Calculated properties

r2SCAN+SOC run on MgTa2O6 [P42/mnm], +3% uniaxial strain along [110] finished: theoretical minimum direct band gap = 3.338 eV [experiment: MgTa2O6 (P42/mnm): optical gap = 4.28 eV (at an unstated temperature, from the absorption edge in transmission, on a single crystal)]
GW (G₀W₀@r2SCAN) run on B8P6SbAs [Amm2], uniaxial strain ∥ [001]: -1.2% finished: theoretical minimum direct band gap = 1.772 eV
rev-vdW-DF2 run on SnGeSeTe [Pm] finished: theoretical minimum direct band gap = 0.553 eV
r2SCAN+D3(BJ) run on Sb2Se2Te [R3m], sheared by +1.2% between the [11-20] and [0001] axes finished: theoretical minimum direct band gap = 0.528 eV